DFT results

rhombohedral ZnNi2Co (No. 166), (11-20) surface, 7.5 Å thick / r2SCAN / WF: 4.22 eV
tetragonal ZnLaAs2 (No. 129), (100) surface, 8.1 Å thick / GAM / WF: 3.68 eV
IrKS2, thin (11-20)-oriented layer, roughly 11 angstroms thick, using the ordered phase's crystallographic axes / WC / EA: 2.92 eV
rhombohedral Pb2NiPtO6 (No. 146), neutral Pb-site vacancy (V_Pb) (site 1 of 2), simulation box of 40 atoms / PBEsol+DMFT (remark: not the ground state) / largest local d moment surviving at long times in the paramagnet: 1.838 μ_B / largest instantaneous d-shell moment m_inst: 1.894 μ_B
orthorhombic SiP2 (No. 62), P-site Ge (Ge_P) (site 1 of 4), 1/32 substitution / r²SCAN+D3(BJ) / a-axis length: 10.15 Å / b-axis length: 3.451 Å / unit-cell edge length c: 13.93 Å / mean dopant–neighbour distance over the 3 closest atoms: 2.323 Å / volumetric strain based on volume per atom: 0.232 %
orthorhombic TiW2HfO8 (No. 44) / PBEsol / atomic volume: 11.3 Å³/atom
TiPt6Sn (P4/mmm), neutral Pt-on-Sn antisite, 32-atom cell / r2SCAN / mean radial displacement of the defect's first coordination shell (positive outward): -0.010 Å / maximum host-atom displacement: 0.025 Å
monoclinic HfAl6MgN8 (No. 12), N-site S (S_N) (site 2 of 4), 1/16 substitution / HSE06 (remark: doubtful: it includes the strain energy of another functional's geometry) / ΔE_sub: 3.89 eV
Pd4NiAl5 (P4/mmm), (110) surface, 6.3 Å film / HSE06 / computed energy band gap: 0.00 eV
SrZrPdTe3 (P21/m), (010) surface, 8.2 Å film / HSE06 / ionization potential: 4.79 eV
trigonal HfSi2C3 (No. 156), Si-site Ta (Ta_Si) (site 3 of 4), 1/16 substitution / AK13 / total spin magnetic moment of the cell: 1 μ_B / maximum local spin moment: 0.208 μ_B
AlB2-type MnB2 (P6/mmm), Cd substituting for Mn, 1 in 8 / r2SCAN / density of states within about 0.4 eV of the Fermi energy: 0.220 states/eV per atom / near-E_F spin polarization: -6.59 % / total spin magnetic moment of the cell: 4.368 μ_B / maximum local spin moment: 3.439 μ_B
rock-salt AmP, (110) surface, 11.9 Å thick / PBEsol+SOC / WF: 3.25 eV
CoPt2 (I41/amd) / PBEsol+DMFT / largest local d moment surviving at long times in the paramagnet: 1.638 μ_B / largest instantaneous d-shell moment m_inst: 1.941 μ_B / effective mass enhancement: 3.489
anti-rutile Ti2N, (110) surface, 10.4 Å thick / PBEsol / specific surface energy: 2.70 J/m2
V9W (P21/m), (010) surface, 8.4 Å film / WC (remark: doubtful: it includes the strain energy of another functional's geometry) / specific surface energy: 2.86 J/m2
trigonal Pb2Ag5O6 (No. 162), neutral C at an interstitial site (C_i), 26 atoms per supercell, pure elements as reference / PBEsol / formation enthalpy: 0.96 eV
tetragonal RuCs4O4 (No. 87), (100) surface, 8.5 Å thick / r²SCAN+D3(BJ) (remark: not the ground state; doubtful: it includes the strain energy of another functional's geometry) / specific surface energy: 0.47 J/m2
monoclinic SnPbS2 (No. 14), freestanding sheet, 3L / r²SCAN+rVV10 / cleavage energy: 0.55 J/m2
hexagonal GaNiZr (No. 189), (10-10) surface, 17.7 Å thick / vdW-DF2 / WF: 4.13 eV
PdPt2Fe3, thin (101)-oriented layer, film thickness ca. 10 Å, Miller indices {301} in the underlying tetragonal lattice, Ag substitution at the outermost Pt positions / HSE06 / WF: 4.12 eV
triclinic Pt3Ge2Si2 (No. 2), Ge-site In (In_Ge), 1/10 substitution / PBEsol / ΔE_sub: 0.44 eV
trigonal AlGeO3 (No. 162), (10-10) surface, 16.8 Å thick / PBEsol / specific surface energy: 1.39 J/m2
orthorhombic CoTi3Si2 (No. 58), (100) surface, 12.6 Å thick / r2SCAN / average nearest-neighbor distance: 2.410 Å / slab thickness between the outermost nuclei: 12.01 Å / minimum nearest-neighbour distance: 2.267 Å
tetragonal ZnAu3Y4 (No. 123) / WC / density of states within about 0.4 eV of the Fermi energy: 0.737 states/eV per atom
BiSb3SeTe5, neutral Bi on the Te site (Bi_Te) (site 3 of 5) in a sheet, simulation box of 20 atoms / LDA (remark: doubtful) / WF: 5.11 eV
wurtz-stannite Cu2MgSiS4, Si-site Be (Be_Si), 1/4 substitution / MS-B86bl / computed maximum gap around the Fermi energy: 2.393 eV / computed HOMO-LUMO energy gap ΔE_HL: 0.000 eV; vs lab value: undoped Cu2MgSiS4 (Pmn21): band gap = 3.2 eV (powder, UV/Vis/NIR diffuse reflectance)
FeF2 (Pbcn) / PBEsol+DMFT (remark: not the ground state) / largest local d moment surviving at long times in the paramagnet: 3.908 μ_B / largest instantaneous d-shell moment m_inst: 3.920 μ_B
hexagonal Ga2Pd4ZrSc (No. 187), Pd-site Pt (Pt_Pd) (next to 3 Ga, 4 Pd, 3 Sc and 1 Zr), 1/16 substitution / mBEEF / density of states within about 0.4 eV of the Fermi energy: 0.532 states/eV per atom
orthorhombic Ga5N2P2As (No. 44), (100) surface, 3.6 Å thick / PBEsol / EA: 4.15 eV
tetragonal In3Sc2La (No. 123), Sc-site Ti (Ti_Sc), 1/8 substitution / HSE06 / density of states within about 0.4 eV of the Fermi energy: 0.594 states/eV per atom
orthorhombic AlInS3 (No. 36) / HISS / computed energy band gap: 3.63 eV